double perovskite barium yttrium niobate by r2SCAN meta-GGA → mean atomic volume 15 Å³ per atom; vs measured: volume = 14.99 Å³/atom (diffraction)
SmPtAs (space group P63/mmc) by r2SCAN meta-GGA → dimensionless electron–phonon coupling (EPC) strength λ 0.28, partial λ of the lowest three phonon branches relative to λ_tot 21 %, superconducting T_c without 4f moments 0.00 K, SC transition temperature including gap anisotropy in the absence of 4f moments 0.00 K, phonon-enhanced Sommerfeld coefficient 2.4 mJ/(K² mol of formula units), spin-summed density of states at the Fermi energy 0.27 per eV per atom
monoclinic MgIn2F8 (space group #12) by r2SCAN meta-GGA → ε_s 7
orthorhombic BaLaAgSeS2 (space group #63), n-type carriers by r2SCAN+SOC → Seebeck coefficient α for a doping density of 1e+18/cm³ at room temperature -496 μV K⁻¹, Seebeck coefficient α for a doping density of 1e+19/cm³ at room temperature -300 μV K⁻¹, Seebeck coefficient α for a doping density of 1e+20/cm³ at room temperature -124 μV K⁻¹, Seebeck coefficient α for a doping density of 1e+21/cm³ at room temperature -30 μV K⁻¹
tetragonal AgZn2AlO4 (space group #121) by r2SCAN meta-GGA → average phonon frequency of the Ag atoms 84 cm⁻¹, average phonon frequency of the Zn atoms 173 cm⁻¹, average phonon frequency of the Al atoms 468 cm⁻¹, average phonon frequency of the O atoms 457 cm⁻¹
full-Heusler Co2FeSi by r2SCAN meta-GGA → √⟨u²⟩ per Cartesian component for Co at 0 K 0.037 Å, √⟨u²⟩ per Cartesian component for Fe at 0 K 0.037 Å, √⟨u²⟩ per Cartesian component for Si at 0 K 0.045 Å
monoclinic Ga3AsTe2Se (space group #8), holes in the valence band by r2SCAN+SOC (remark: The undoped crystal's own electrons and holes change the coefficient by 10 μV/K or more up to 10¹⁸ per cm³ at 900 K, and the second set's often at heavier doping and lower temperature too. Those values hang on the gap, and on giving electrons and holes the same relaxation time. r2SCAN usually makes a gap too narrow. HSE06 gives these bands a gap of 1.31 eV) → Seebeck coefficient α for a doping density of 1e+18/cm³ at 900 K 470 μV K⁻¹, Seebeck coefficient α for a doping density of 1e+19/cm³ at 900 K 432 μV K⁻¹, Seebeck coefficient α for a doping density of 1e+20/cm³ at 900 K 246 μV K⁻¹, Seebeck coefficient α for a doping density of 1e+21/cm³ at 900 K 97 μV K⁻¹
rhombohedral Ba4PdO6 (space group #167), holes in the valence band by r2SCAN+SOC → Seebeck coefficient α for a doping density of 1e+18/cm³ at 600 K 642 μV K⁻¹, Seebeck coefficient α for a doping density of 1e+19/cm³ at 600 K 444 μV K⁻¹, Seebeck coefficient α for a doping density of 1e+20/cm³ at 600 K 253 μV K⁻¹, Seebeck coefficient α for a doping density of 1e+21/cm³ at 600 K 105 μV K⁻¹
orthorhombic trilead tetraoxide (space group #55) by r2SCAN meta-GGA → hull distance 35 meV per atom, atomisation energy per atom 3.96 eV atom⁻¹, density ρ 9.55 g/cm3, energy of formation including the spin-orbit interaction -1.019 eV atom⁻¹; vs measured: Pb3O4 (minium, P42/mbc): density = 8.926 g/cm³ (298 K, X-ray density); Pb3O4 (tetragonal, P42/mbc): cohesive energy = 3.3927 eV per atom (0 K), formation enthalpy = -734.7 kJ/mol (298 K)
MgGaAlTe2Se2 (space group C2) by r2SCAN and r2SCAN+rVV10 → refractive index with the optical electric field at polar angle 68° from the z-axis and azimuthal angle 0° from the x-axis 2.485, refractive index with the optical electric field at polar angle 22° from the z-axis and azimuthal angle 180° from the x-axis 2.520, refractive index for polarisation parallel to the b-axis 2.525
Y4N2S3 (space group C2/m) by r2SCAN meta-GGA → mean on-site force constant Φ_ii of Y 188 N/m, mean on-site force constant Φ_ii of N 199 N/m, mean on-site force constant Φ_ii of S 107 N/m
rhombohedral diyttrium trisulfate (space group #167), holes in the valence band by r2SCAN+SOC (remark: The holes are so heavy that they may hop rather than move in bands, which the calculation assumes) → Seebeck coefficient α for a doping density of 1e+18/cm³ at 900 K 864 μV K⁻¹, Seebeck coefficient α for a doping density of 1e+19/cm³ at 900 K 666 μV K⁻¹, Seebeck coefficient α for a doping density of 1e+20/cm³ at 900 K 468 μV K⁻¹, Seebeck coefficient α for a doping density of 1e+21/cm³ at 900 K 269 μV K⁻¹